1. rutile-type TiO₂ incorporating 1 Mg on the Ti sublattice and 1 Mg in the interstices per 8 formula units, lowest-energy configuration in the search, zero-stress geometry, symmetry P1, a ≤ b along the parent rutile axes: LDA (remark: not checked against measurements) cell parameter a 4.875 Å, lattice parameter b 4.970 Å, c 2.854 Å, volume per f.u. 34.28 Å3, maximum deviation of the cell angles from 90° 7.5 °
2. polar orthorhombic (Pca21) HfO2 with Gd on 6.25% of the cation sites, Ti on 3.12% of the cation sites and compensating vacancies on 1.56% of the O sites, stress-free, one quasi-random Hf29Gd2TiO63 cell: PBEsol (remark: not checked against measurements) unit-cell parameter a 5.232 Å, lattice constant b 5.045 Å, lattice parameter c 5.071 Å
3. Ca-doped polar orthorhombic HfO₂ (Pca2₁) with Ca on 3.12% of cation sites and charge-compensating vacancies on 1.56% of O sites, (111)-oriented film at -1% biaxial strain, single Hf₃₁CaO₆₃ special quasirandom structure: r²SCAN (remark: not checked against measurements) unit-cell parameter a 5.227 Å, lattice constant b 5.018 Å, lattice parameter c 5.063 Å
4. YWC₂ in No. 62, b is the shortest and c the longest lattice vector: r²SCAN a-axis lattice constant 5.720 Å, lattice parameter b 3.379 Å, c 10.779 Å
5. perovskite CaHfO3, (001) film at -3% biaxial strain, space group P21/m, pseudocubic axes a ≤ b: r2SCAN+rVV10 (remark: not checked against measurements) cell parameter a 3.857 Å, lattice parameter b 3.857 Å, c 4.061 Å, volume per f.u. 60.39 Å3, mean angle subtended at a shared anion by adjacent octahedral cations 144.5 °, maximum deviation of the cell angles from 90° 1.9 °
6. Ti-substituted Pca2₁ ZrO₂, 6.25% of cation sites, (111)-oriented film at -3% biaxial strain, single Zr₃₀Ti₂O₆₄ special quasirandom structure: LDA (remark: not checked against measurements) unit-cell parameter a 5.133 Å, lattice constant b 4.943 Å, lattice parameter c 4.962 Å
7. Sc-doped polar orthorhombic Hf₀.₅Zr₀.₅O₂ (Pca2₁) with Sc on 6.25% of cation sites and charge-compensating vacancies on 1.56% of O sites, (001)-oriented film at +3% biaxial strain, single Hf₁₅Zr₁₅Sc₂O₆₃ special quasirandom structure: LDA (remark: not checked against measurements) unit-cell parameter a 5.343 Å, lattice constant b 5.146 Å, lattice parameter c 4.931 Å
8. perovskite (CaTiO₃)_8 cell with 1 Ca missing and Nb occupying 2 of the Ti positions, most favorable arrangement found, cell and ions relaxed, space group P1, referred to pseudo-cubic axes a ≤ b ≤ c: r2SCAN+rVV10 (remark: not checked against measurements) cell parameter a 3.822 Å, lattice parameter b 3.827 Å, c 3.837 Å, volume per f.u. 56.11 Å3, mean angle subtended at a shared anion by adjacent octahedral cations 154.1 °, maximum deviation of the cell angles from 90° 1.1 °
9. perovskite modification of GdScO₃, (001) film, 0% epitaxial strain, P21/m structure, pseudocubic cell with a ≤ b: LDA (remark: not checked against measurements; functionals give different space groups) cell parameter a 3.904 Å, lattice parameter b 3.904 Å, c 3.910 Å, volume per f.u. 59.50 Å3, mean angle subtended at a shared anion by adjacent octahedral cations 141.2 °, maximum deviation of the cell angles from 90° 3.0 °
10. polar orthorhombic ZrO₂ (Pca2₁) with N on 3.12% of anion sites, charge-compensated by vacancies on 1.56% of O sites, no external stress, supercell composition Zr₃₂O₆₁N₂: PBEsol (remark: not checked against measurements) unit-cell parameter a 5.252 Å, lattice constant b 5.054 Å, lattice parameter c 5.089 Å
11. perovskite BaTiO3 with 7 Zr for Ti in 8 formula units, one quasi-random cell, stress-free, space group P1, pseudocubic axes a ≤ b ≤ c: PBEsol (remark: not checked against measurements) cell parameter a 4.154 Å, lattice parameter b 4.155 Å, c 4.155 Å, volume per f.u. 71.71 Å3, mean angle subtended at a shared anion by adjacent octahedral cations 172.9 °, maximum deviation of the cell angles from 90° 0.1 °
12. Y-doped polar orthorhombic HfO₂ (Pca2₁) with Y on 12.5% of cation sites and charge-compensating vacancies on 3.12% of O sites, (111)-oriented film at 0% biaxial strain, single Hf₂₈Y₄O₆₂ special quasirandom structure: LDA (remark: not checked against measurements) unit-cell parameter a 5.181 Å, lattice constant b 5.023 Å, lattice parameter c 5.069 Å
13. zinc blende AlN with Ca on 33.3% of the cation sites and V on 16.7% of the cation sites, stress-free, one quasi-random Al24Ca16V8N48 cell: PBEsol (remark: not checked against measurements) unit-cell parameter a 4.653 Å
14. Al-doped SrHfO₃ perovskite with 1 Al on Hf sites and 1 interstitial hydrogen per 8 f.u., most favorable arrangement found, cell and ions relaxed, space group P1, referred to pseudo-cubic axes a ≤ b ≤ c: LDA (remark: not checked against measurements) cell parameter a 3.979 Å, lattice parameter b 4.000 Å, c 4.043 Å, volume per f.u. 64.34 Å3, mean angle subtended at a shared anion by adjacent octahedral cations 159.1 °, maximum deviation of the cell angles from 90° 0.2 °
15. perovskite modification of CaTiO₃, (111) epitaxial film at a biaxial misfit strain of -2%, P21/c phase, pseudocubic axes chosen so that a ≤ b ≤ c: PBEsol (remark: not checked against measurements) cell parameter a 3.753 Å, lattice parameter b 3.788 Å, c 3.788 Å, volume per f.u. 53.79 Å3, mean angle subtended at a shared anion by adjacent octahedral cations 153.1 °, maximum deviation of the cell angles from 90° 1.8 °
16. zinc blende GaN with Mg on 25% of the cation sites and Ta on 12.5% of the cation sites, stress-free, one quasi-random Ga30Mg12Ta6N48 cell: r2SCAN+rVV10 (remark: not checked against measurements) unit-cell parameter a 4.586 Å
17. Zn+Si co-substituted rocksalt GaN (cation-site fractions: 12.5% Zn, 12.5% Si), fully relaxed, single Ga₃₆Zn₆Si₆N₄₈ SQS: r2SCAN+rVV10 (remark: not checked against measurements) unit-cell parameter a 4.192 Å
18. ScIrGe in No. 62, b is the shortest and c the longest lattice vector: r²SCAN a-axis lattice constant 6.492 Å, lattice parameter b 4.132 Å, c 7.451 Å; vs expt.: a = 6.453 Å (Guinier powder X-ray diffraction, on the paper's own axes)
19. rutile TiO₂–ZrO₂ with (001) superlattice ordering, 1 and 3 cation planes in turn, stress-free, space group Cmmm, the ideal rutile cell's axes a ≤ b: r2SCAN+rVV10 (remark: not checked against measurements) cell parameter a 4.785 Å, lattice parameter b 4.785 Å, c 3.185 Å, volume per f.u. 36.47 Å3, maximum deviation of the cell angles from 90° 0.2 °
20. Zn+Hf co-substituted rocksalt AlN (cation-site fractions: 25% Zn, 25% Hf), fully relaxed, single Al₂₄Zn₁₂Hf₁₂N₄₈ SQS: r²SCAN (remark: not checked against measurements) unit-cell parameter a 4.283 Å
21. Y-doped polar orthorhombic Hf₀.₅Zr₀.₅O₂ (Pca2₁) with Y on 6.25% of cation sites and charge-compensating vacancies on 1.56% of O sites, (001)-oriented film at -3% biaxial strain, single Hf₁₅Zr₁₅Y₂O₆₃ special quasirandom structure: LDA (remark: not checked against measurements) unit-cell parameter a 5.051 Å, lattice constant b 4.862 Å, lattice parameter c 5.157 Å
22. antimony-doped GaN, hexagonal BN-like polymorph with planarity enforced, 8.33% cation-site doping, fully relaxed, single Ga₄₄Sb₄N₄₈ SQS: r²SCAN (remark: not checked against measurements) unit-cell parameter a 3.364 Å, lattice parameter c 4.794 Å
23. wz-GaN with a cation-site La concentration of 33.3%, (0001)-oriented film at +3% biaxial strain, single Ga₃₂La₁₆N₄₈ special quasirandom structure: r²SCAN (remark: not checked against measurements) unit-cell parameter a 3.548 Å, lattice parameter c 5.368 Å
24. SrOs₂P₂ in No. 139: r²SCAN a-axis lattice constant 4.055 Å, c 11.365 Å